{"formula": "tetragonal Ag10HfTi", "sg": "I4/mmm, #139", "case": "-1% uniaxial strain along [001]", "xc": "HSE06", "computed band gap [eV]": 0.00}
{"formula": "tetragonal Nb2Se", "sg": "P4/nmm, #129", "case": "+1% biaxial strain in the (001) plane", "xc": "LDA", "computed band gap [eV]": 0.00}
{"formula": "monoclinic O4ScY", "sg": "Cm, #8", "case": "+0.5% biaxial strain in the (001) plane", "xc": "HSE06", "computed band gap [eV]": 5.41}
{"formula": "B2 HfIr", "sg": "Pm-3m, #221", "xc": "LDA", "computed band gap [eV]": 0.00}
{"formula": "CaIrO3", "sg": "P6322", "case": "+1.5% biaxial strain in the (0001) plane", "xc": "HSE06", "computed band gap [eV]": 0.00, "experiment": "unstrained CaIrO3 (post-perovskite, Cmcm): band gap = 0.34 eV (resistivity)"}
{"formula": "C22H12Se2", "sg": "P1", "xc": "LDA", "computed band gap [eV]": 1.13}
{"formula": "AlNiO3", "sg": "R3c", "xc": "HSE12s", "computed band gap [eV]": 0.00}
{"formula": "tetragonal CoSi2WZr", "sg": "I-4m2, #119", "case": "+3% biaxial strain in the (001) plane, other dimensions held", "xc": "r2SCAN", "computed band gap [eV]": 0.00}
{"formula": "tetragonal In2PbTe4", "sg": "I422, #97", "case": "on the lattice of BaIn2Te4", "xc": "HSE06", "computed band gap [eV]": 1.26}
{"formula": "NiAs-type CrTe", "sg": "P63/mmc", "xc": "PBEsol", "computed band gap [eV]": 0.00, "experiment": "band gap = 0 eV (B8_1 (NiAs type), metallic, no gap)"}
{"formula": "orthorhombic Ni5Pt7", "sg": "Pmm2, #25", "case": "-2% biaxial strain in the (010) plane", "xc": "HSE06", "computed band gap [eV]": 0.00}
{"formula": "BiNiO3", "sg": "R3c", "xc": "HSE06", "computed band gap [eV]": 0.00, "experiment": "BiNiO3 (triclinic distorted perovskite, P-1): band gap = 1.1 eV (powder, soft X-ray emission and absorption)"}
{"formula": "orthorhombic BaFeP2Pt", "sg": "F222, #22", "case": "-1.5% uniaxial strain along [110]", "xc": "HSE12", "computed band gap [eV]": 0.00}
{"formula": "tetragonal V8Zn", "sg": "I4/mmm, #139", "case": "+1% uniaxial strain along [100]", "xc": "BEEF-vdW", "computed band gap [eV]": 0.00}
{"formula": "C6H5N3OS", "sg": "P21", "case": "at 2 GPa", "xc": "ωB97X", "computed band gap [eV]": 8.19}
{"formula": "trigonal Mg4S7SeZn4", "sg": "P3m1, #156", "case": "+1.5% biaxial strain in the (10-10) plane", "xc": "AM05", "computed band gap [eV]": 1.96}
{"formula": "orthorhombic Fe3Ni2Pt", "sg": "Pmma, #51", "xc": "HSE06", "computed band gap [eV]": 0.00}
{"formula": "IrCo8", "sg": "I4/mmm", "case": "at 16 GPa", "xc": "PBEsol+DMFT", "computed band gap [eV]": 0.00}
{"formula": "post-perovskite magnesium metasilicate", "case": "-1% biaxial strain in the (001) plane", "xc": "PBEsol+D3", "computed band gap [eV]": 5.21, "experiment": "unstrained MgSiO3 (enstatite, Pbca): band gap = 8.8 eV (300 K, normal-incidence specular reflectance)"}
{"formula": "triclinic C4H5N3O5", "sg": "P-1, #2", "xc": "GW (G₀W₀@PBE)", "computed band gap [eV]": 4.97}
{"formula": "CdZn2O3", "sg": "P3m1", "case": "+1.5% biaxial strain in the (10-10) plane", "xc": "LDA", "computed band gap [eV]": 0.00}
{"formula": "Cu3Au-type Ni3Sn", "case": "+1% biaxial strain in the (001) plane", "xc": "MS2", "computed band gap [eV]": 0.00, "experiment": "unstrained Ni3Sn (P63/mmc): band gap = 0 eV (a metal, no gap)"}
{"formula": "cubic FeGaTi2", "sg": "F-43m, #216", "case": "on the lattice of Mn2FeGa", "xc": "BLYP", "computed band gap [eV]": 0.00}
{"formula": "WPd8", "sg": "I4/mmm", "case": "on the lattice of WRu8", "xc": "mTASK", "computed band gap [eV]": 0.00}